Computed values

At the PET-OMat-S (machine-learned potential) level, PbSi4C5 (R3m) (-1.2% biaxial strain in the (0001) plane) (remark: without LO-TO splitting) shows a top optical phonon of 908 cm-1.
At the DFT-PBE level, CsCl-type ruthenium aluminide (-1.6% uniaxial strain along [001]) (remark: without LO-TO splitting) shows a top optical phonon of 313 cm-1.
According to DFT (LDA), fluorite magnesium fluoride (remark: without LO-TO splitting) has a top optical phonon of 412 cm-1. Experiment gives MgF2 (P42/mnm) a highest zone-centre phonon of 515 cm⁻¹ (polarized Raman scattering at room temperature).
At the PET-OMat-S (machine-learned potential) level, NiBaOSe (No. 63) (remark: without LO-TO splitting) shows a top optical phonon of 571 cm-1.
At the MACE-MPA-0 (machine-learned potential) level, SnGe₄Se₅ (No. 8) (remark: without LO-TO splitting) shows a top optical phonon of 181 cm-1.
At the DFT-PBEsol level, AuAgO (No. 123) (remark: without LO-TO splitting) shows a top optical phonon of 451 cm-1.
According to PET-MAD-S 1.6 (machine-learned potential), V₂Ti₂Si₃Ge (No. 25) (remark: without LO-TO splitting) has a top optical phonon of 432 cm-1.
According to PBE+D3, a 2D sheet of GeC (germanium carbide) (-0.8% uniaxial strain along a shortest lattice vector) (remark: without LO-TO splitting) has a top optical phonon of 835 cm-1.
At the SevenNet-l3i5 (machine-learned potential) level, SnAl₂BaO₆ (No. 123) (remark: without LO-TO splitting) shows a top optical phonon of 826 cm-1.
At the PET-OMat-S (machine-learned potential) level, Pt₆ZrCaB (No. 99) (remark: without LO-TO splitting) shows a top optical phonon of 598 cm-1.
According to SevenNet-l3i5+D3(BJ) (machine-learned potential), ZrHfCl₄F₄ (No. 3) (remark: without LO-TO splitting) has a top optical phonon of 644 cm-1.
At the DFT-PBEsol level, zinc-blende ZnS (+1.5% uniaxial strain along [111]) (remark: without LO-TO splitting) shows a top optical phonon of 278 cm-1. In the lab, unstrained ZnS (F-43m) shows a highest zone-centre phonon of 278 cm⁻¹ (at 16 K, by Raman scattering).
At the SevenNet-0 (machine-learned potential) level, CSn₂SiO₈ (No. 156) (remark: without LO-TO splitting) shows a top optical phonon of 1171 cm-1.
At the Stillinger-Weber (force field) level, Zn₃Hg₂S₃Se₂ (No. 160) (remark: without LO-TO splitting) shows a top optical phonon of 447 cm-1.
According to rigid-ion Morse (force field), GeSi₂O₆ (No. 5) (+1.5% shear strain between [010] and [100]) (remark: without LO-TO splitting) has a top optical phonon of 1049 cm-1.
According to MACE-MPA-0 (machine-learned potential), V₂TaN₃ (No. 187) (remark: without LO-TO splitting) has a top optical phonon of 422 cm-1.
According to PBE+D3(BJ), InTe (indium monotelluride) (No. 194) (-2.4% biaxial strain in the (0001) plane) (remark: without LO-TO splitting) has a top optical phonon of 210 cm-1.
At the DFT (LDA) level, Li3Sb (Fm-3m) (remark: without LO-TO splitting) shows a top optical phonon of 352 cm-1.
According to rev-vdW-DF2, NbBiPb₂O₆ (No. 25) (remark: without LO-TO splitting) has a top optical phonon of 801 cm-1.
According to SevenNet-l3i5 (machine-learned potential), NbHfPb₂O₆ (No. 123) (remark: without LO-TO splitting) has a top optical phonon of 623 cm-1.
According to DFT-PBEsol, MoHfN₂ (No. 187) (remark: without LO-TO splitting) has a top optical phonon of 539 cm-1.
At the DFT-r2SCAN level, Al₅GaN₃As₃ (No. 156) (remark: without LO-TO splitting) shows a top optical phonon of 738 cm-1.
At the SevenNet-0 (machine-learned potential) level, LiCs₂SbBr₆ (No. 123) (remark: without LO-TO splitting) shows a top optical phonon of 187 cm-1.
At the Tersoff (force field) level, SiGe (Ama2) (remark: without LO-TO splitting) shows a top optical phonon of 497 cm-1. In experiments on Si0.5Ge0.5 (diamond-type random alloy, Fd-3m), the highest zone-centre phonon is 490 cm⁻¹ (film, 300 K, Raman scattering).
At the PET-MAD-S 1.6 (machine-learned potential) level, Mo₄Ge₃Sn (No. 160) (remark: without LO-TO splitting) shows a top optical phonon of 306 cm-1.
According to PBE+D3(BJ), a 2D sheet of Al₄TeSe₂S (+4% uniaxial strain in its plane, at right angles to a shortest lattice vector) (remark: without LO-TO splitting) has a top optical phonon of 457 cm-1.
At the MEAM (force field) level, NiAl2 (P-3m1) (+1.5% biaxial strain in the (0001) plane, other dimensions held) (remark: without LO-TO splitting) shows a top optical phonon of 314 cm-1.
According to EAM (force field), TaCoNi2Al2 (Amm2) (remark: without LO-TO splitting) has a top optical phonon of 300 cm-1.
At the DFT-PBE level, HfO₂ (hafnium oxide) (No. 137) (+2% biaxial strain in the (001) plane) (remark: without LO-TO splitting) shows a top optical phonon of 625 cm-1. As measured, unstrained HfO2 (monoclinic, P21/c) has a highest zone-centre phonon of 774 cm⁻¹ (highest Raman-active mode, Raman spectroscopy).
According to Vashishta (force field), wurtzite indium phosphide (-1% biaxial strain in the (0001) plane) (remark: without LO-TO splitting) has a top optical phonon of 362 cm-1. In the lab, unstrained InP (zinc blende, F-43m) shows a highest zone-centre phonon of 302 cm⁻¹ (confocal micro-Raman).
At the PET-OMAD-S (machine-learned potential) level, Ga₃InB₂N₆ (No. 156) (remark: without LO-TO splitting) shows a top optical phonon of 1167 cm-1.
According to SevenNet-l3i5 (machine-learned potential), RuHfCa₂O₆ (No. 12) (remark: without LO-TO splitting) has a top optical phonon of 769 cm-1.